Simulation summary

crystal; symmetry; case; method; remark; result; measured
In8Te3Se3S2; P3m1, #156; -; PBE+D3(BJ); -; atomic volume 30.8 Å³/atom; -
Ti3BaO6; R32, #155; -; RPBE; -; "DOS near E_F (about ±0.2 eV) 0.529 states/eV per atom; spin polarisation near the Fermi level 96.16 %; maximum local spin moment 0.982 Bohr magnetons"; -
InGaS2; -; sheet, -1.5% uniaxial strain in its plane, at right angles to a shortest lattice vector; PBE; doubtful; IP 6.11 eV; -
MoTaSe4; Cm, #8; +1% biaxial strain parallel to (100); PBE+D3(BJ); -; "unit-cell parameter a 12.51 Å; cell length b 3.392 Å; c 5.888 Å; calculated density 7.981 g/cm3; average nearest-neighbor distance 2.558 Å; distance from selenium to the closest atom in its first coordination shell 2.551 Å"; -
HfGeO4 (hafnium germanate); Pmn2_1, #31; at a pressure of 20 GPa; TPSS; -; calculated electronic band gap 3.07 eV; -
Zr2HfSr3O9; P4/mmm, #123; -; HSE06@PBE; -; calculated lowest direct bandgap 5.640 eV; -
MoTaHfC3; C2/m, #12; -; r2SCAN; -; calculated electronic band gap 0.00 eV; -
LiNbO3-type manganese metastannate; -; at a pressure of 2.5 GPa; rigid-ion Morse (force field); -; atomic volume 11.6 Å³/atom; MnSnO3 (R-3) at ambient pressure: volume = 12.02 Å³/atom (diffraction)